First-principles data

SrRu2P2 in I4/mmm, no. 139 by DFT (r2SCAN) → room-temperature resistivity 23.0 μΩ·cm
B2PAs in I-42d, no. 122 by DFT (r2SCAN) → minimum optical phonon frequency ω_min at the Γ point (imaginary modes negative) 224.3 cm-1, mean high-frequency relative permittivity 9.124, direction-averaged n(0) 3.021
Sc2In3Ga3N8 in P3m1, no. 156 by hybrid DFT (HSE06) → cell parameter a 3.397 Å, lattice parameter c 21.82 Å, ρ_calc 5.752 g/cm3, mean distance to the closest neighbouring atom 2.028 Å
Cd7S4TeSe2 in Cm, no. 8 by hybrid DFT (HSE06) → calculated direct band gap 1.228 eV
antiperovskite La3AlN in Pm-3m by hybrid DFT (HSE06) → density of states within about 0.2 eV of the Fermi energy 0.382 states/eV per atom
CaZn2SnSi in I-4m2, no. 119 by hybrid DFT (HSE06) → ΔEf -0.17 eV per atom
PtO2 in P63mc, +1% biaxial strain in the (0001) plane by DFT (LDA) → V/N 11.2 Å³ per atom
MnGa2Se4 in I-4, -2.4% biaxial strain in the (001) plane by DFT (PBEsol) (remark: without LO-TO splitting) → highest-frequency Γ mode without LO–TO splitting 252 cm-1 [experimental value: unstrained MnGa2Se4 (I-4): highest zone-centre phonon 255.3 cm⁻¹ (single crystal, 295 K, polarised Raman)]
W6GeSi in Pm-3, no. 200 by hybrid DFT (HSE06) → ΔEf 0.07 eV per atom
ZrIr2In in P4/mmm, no. 123 by DFT (PBEsol) → minimum optical phonon frequency ω_min at the Γ point (imaginary modes negative) 109.8 cm-1, basal-plane ρe-ph at 300 K 22.39 μΩ·cm, c-axis electron-phonon resistivity at 300 K 4.482 μΩ·cm, electron-phonon coupling strength λ 0.165, electronic mean free path at T = 300 K 18.32 nm
Ga3SnCN3 in Pm, no. 6 by r2SCAN+D3(BJ)-ATM → directionally averaged hole effective mass (harmonic mean) 0.381 m₀
Ru2CuAl in P4/mmm, no. 123 by AM05 → density of states within about 0.2 eV of the Fermi energy 0.815 states/eV per atom
WTaAl10 in P312 by DFT (r2SCAN) → ρ_calc 5.665 g/cm3, mean distance to the closest neighbouring atom 2.752 Å, cell parameter a 4.910 Å, lattice parameter c 8.908 Å, mean Ta-site bond distance (CN = 12) 2.809 Å
Li2GeMoN4 in I-4 by r2SCAN+rVV10 (remark: doubtful) → directionally averaged hole effective mass (harmonic mean) 1.288 m₀
Sc2ZrTiCu8 in I4/mmm, no. 139 by PET-OMat-S (machine-learned potential) → V/N 14.8 Å³ per atom
BaSr2Tl3S3Cl3 in Cm, no. 8, +2% biaxial strain in (001), no Poisson relaxation by DFT (r2SCAN) (remark: without LO-TO splitting) → highest-frequency Γ mode without LO–TO splitting 212 cm-1
Cs2KNaOI2 in Immm, no. 71, biaxial ε∥ = -1.2%, (001) plane by DFT (r2SCAN) → E_strain 1.525 meV atom⁻¹, mean biaxial stress (tension positive) -0.551 GPa
Na4InI5 in Immm, no. 71 by DFT (PBEsol) → V/N 34.5 Å³ per atom
rhombohedral lanthanum aluminate in R-3c, no. 167, -4.5% biaxial strain in (0001), no Poisson relaxation by DFT (r2SCAN) → mean distance to the closest neighbouring atom 1.984 Å, minimum distance from O to its nearest neighbors 1.839 Å, longest O–neighbour distance in the first coordination sphere 1.839 Å
Sn5Ge4Si in I-4, no. 82 by r2SCAN+SOC → V/N 28.4 Å³ per atom
B7N4P3 in I-4m2, no. 119, under 4.5 GPa pressure by PET-OMAD-S (machine-learned potential) → V/N 7.9 Å³ per atom
SrCa2SnO in P4/mmm, no. 123 by DFT (r2SCAN) → ρ_calc 4.178 g/cm3, mean distance to the closest neighbouring atom 2.660 Å, average distance between Ca and its 2 nearest neighbours 2.442 Å, average distance between Sr and its 2 nearest neighbours 2.519 Å
VGa in Cmcm, no. 63 by DFT (PBEsol) → ΔEf -0.17 eV per atom
MgPt5P in P4/mmm by DFT (r2SCAN) → ΔEf -0.64 eV per atom